Calculations on La4AgAuCu2Se8 [P2] (-3% uniaxial strain along [010]) with GGA-PBEsol yield a unit cell dimension a of 7.610 angstrom, a lattice constant b of 6.242 angstrom, a unit-cell edge length c of 7.819 angstrom, a density of 7.240 g/cm3, a ⟨dNN⟩ of 2.589 angstrom and a shortest Cu nearest-neighbour distance of 2.387 angstrom.

Calculations on CdZnS2 [P3m1] (-3% biaxial strain in the (11-20) plane, other dimensions held) with GGA-PBEsol yield a minimum optical phonon frequency ω_min at the Γ point (imaginary modes negative) of 43.15 1/cm.

Calculations on PtSeTe [P3̄m1, no. 164] (P3̄m1 ordering, 50% unlike pairs) with PBE+D3(BJ) yield a calculated energy gap of 0.00 eV.

With MACE-MPA-0 (machine-learned potential), we obtain for Y₂Sc₃AlN₆ [C2/m, no. 12] (at 10 GPa) a volume per atom of 11.5 Å^3/atom.

Calculations on Mn₅FeSn₂ [Amm2, no. 38] with PET-OMat-S (machine-learned potential) yield a shear modulus (VRH average) of 58.57 GPa and a Young's modulus (Voigt–Reuss–Hill average) of 149.8 GPa.

With GGA-PBEsol, we obtain for TiNiGeSi [Pmn2₁, no. 31] a formation energy from the elements of -0.49 eV per atom.

With GGA-PBEsol, we obtain for GaVC2 [P3m1] (+4.5% uniaxial strain along [0001], other dimensions held) a ⟨dNN⟩ of 1.937 angstrom, a shortest Ga nearest-neighbour distance of 1.992 angstrom and a longest Ga bond length in the first coordination shell of 2.077 angstrom.

Calculations on Sn₃CGe₂ [Cm, no. 8] with GGA-PBEsol yield a density of 5.973 g/cm3, a ⟨dNN⟩ of 2.380 angstrom, a unit cell dimension a of 17.77 angstrom, a lattice constant b of 4.030 angstrom, a unit-cell edge length c of 8.200 angstrom and an interaxial angle β in the conventional cell of 103.5 degrees.

When FeNi (P4/mmm) is measured, the volume is 11.49 Å³/atom (diffraction). Calculations on FeNi [R3̄m, no. 166] with rVV10 yield a volume per atom of 11.5 Å^3/atom.

Calculations on titanium orthosilicate (TiSiO₄) [Fmmm, no. 69] with SevenNet-0 (machine-learned potential) yield a shear modulus (VRH average) of 19.21 GPa, a Young's modulus (Voigt–Reuss–Hill average) of 54.10 GPa, a Hill-averaged Poisson ratio of 0.408, a longitudinal sound velocity vl (polycrystalline) of 8.304 km s⁻¹, a transverse sound velocity vt of the polycrystalline aggregate of 3.269 km s⁻¹ and a Debye temperature (elastic) of 396.4 K.

With LDA, we obtain for In₂ClI [Amm2, no. 38] a calculated energy gap of 0.59 eV.

Calculations on Cr₃RuCN₃ [P3m1, no. 156] with SCAN yield a D(E) averaged from about 0.2 eV below to about 0.2 eV above EF of 0.673 states/eV per atom.

Calculations on AgSeVO5 [Pbcm] (+0.75% biaxial strain in the (100) plane) with GGA-PBEsol yield a longest V bond length in the first coordination shell of 2.004 angstrom and an εzz (z normal to the (100) plane) of -1.196 %.

Calculations on La₄Y₂O₉ [C2/m, no. 12] (at 5 GPa) with GGA-PBEsol (remark: doubtful) yield a hole eff. mass (directional harmonic avg.) of 1.620 m_e.

Calculations on LaAuTi₂O₆ [P4/mmm, no. 123] with MACE-MPA-0 (machine-learned potential) yield a C44 of 35.81 GPa.

Calculations on TaWMoSi₆ [Cm, no. 8] (+3% shear, axes [100] and [010]) with GGA-PBE yield a D(E) averaged from about 0.2 eV below to about 0.2 eV above EF of 0.252 states/eV per atom.

Calculations on cobalt gallate (CoGa₂O₄) [Fd3̄m, no. 227] (fixed MnGa₂O₄ cell) with MS2 yield a hole eff. mass (directional harmonic avg.) of 3.070 m_e and a maximum spin magnetic moment on a single atom of 2.529 μB.

With r²SCAN, we obtain for FePdCo2 [I4/mmm] (-2.4% biaxial strain in the (001) plane) a net magnetic moment μ of 1.76 μB/atom.

With GGA-PBEsol, we obtain for TaW₃ [Pm3̄n, no. 223] (biaxially strained by +2% in the (110) plane, cell otherwise fixed) a D(E) averaged from about 0.2 eV below to about 0.2 eV above EF of 0.703 states/eV per atom, a strain-induced change in total energy of 24.46 meV atom⁻¹ and an average in-plane stress (tensile positive) of 11.54 GPa.

With BLYP, we obtain for TiSi₂TaC₄ [P3m1, no. 156] (-0.8% equibiaxial strain in (112̄0)) a D(E) averaged from about 0.2 eV below to about 0.2 eV above EF of 0.290 states/eV per atom.

With GGA-PBE, we obtain for SrZrPt₄ [F4̄3m, no. 216] a D(E) averaged from about 0.2 eV below to about 0.2 eV above EF of 0.460 states/eV per atom.

Calculations on tantalum phosphide (TaP) [P6̄m2, no. 187] (-2.25% equibiaxial strain in (112̄0)) with GGA-PBEsol yield a volume per atom of 15.2 Å^3/atom.

With SevenNet-0 (machine-learned potential), we obtain for MgZnIn₄N₄F₄ [F4̄3m, no. 216] a minimum optical phonon frequency ω_min at the Γ point (imaginary modes negative) of 13.30 1/cm.

With EAM (force field), we obtain for PtAu [P6̄m2, no. 187] (+0.75% equibiaxial strain in (0001)) a minimum optical phonon frequency ω_min at the Γ point (imaginary modes negative) of 67.28 1/cm.

With LDA, we obtain for SnGeTi2O8 [P3] (at 1.5 GPa) an electron effective mass m* of 2.90 m_e.

Calculations on fluorite-type purple plague (+1% strain along [111], no Poisson relaxation) with optB88-vdW yield a D(E) averaged from about 0.2 eV below to about 0.2 eV above EF of 0.312 states/eV per atom, an average vF of 10.99 10⁵ m/s, a strain-induced change in total energy of 1.003 meV atom⁻¹ and a σ (uniaxial, tension positive) of 1.603 GPa.

With vdW-DF2, we obtain for Sn₂GePb [P4̄m2, no. 115] a C33 of 37.51 GPa, a C44 of 14.93 GPa, a Hill-averaged Poisson ratio of 0.310, a longitudinal sound velocity vl (polycrystalline) of 2.774 km s⁻¹, a transverse sound velocity vt of the polycrystalline aggregate of 1.456 km s⁻¹ and a Debye temperature (elastic) of 142.2 K.

With revPBE, we obtain for GdYN2 [P-6m2] (at 10 GPa) a maximum spin magnetic moment on a single atom of 6.885 μB.

In the lab, unstrained SrHfO3 (perovskite) shows a density of 7.74 g/cm³ (from unit-cell volume). Calculations on strontium hafnate (SrHfO₃) [P4/mbm, no. 127] (-4.5% equibiaxial strain in (110)) with GGA-PBEsol yield a unit cell dimension a of 5.671 angstrom, a unit-cell edge length c of 3.955 angstrom, a density of 8.223 g/cm3, a ⟨dNN⟩ of 2.115 angstrom, a shortest O nearest-neighbour distance of 1.977 angstrom and a longest O bond length in the first coordination shell of 2.116 angstrom.

Calculations on C16 Al₂Cu with r²SCAN yield a D(E) averaged from about 0.4 eV below to about 0.4 eV above EF of 0.315 states/eV per atom.

With GGA-PBE, we obtain for Hf₃Cr₂Ga₃ [P6₃/mcm, no. 193] a volume per atom of 16.8 Å^3/atom.

With GGA-PBEsol, we obtain for nickel diantimonide (NiSb₂) [Pnnm, no. 58] (+1.6% equibiaxial strain in (010)) a calculated energy gap of 0.00 eV.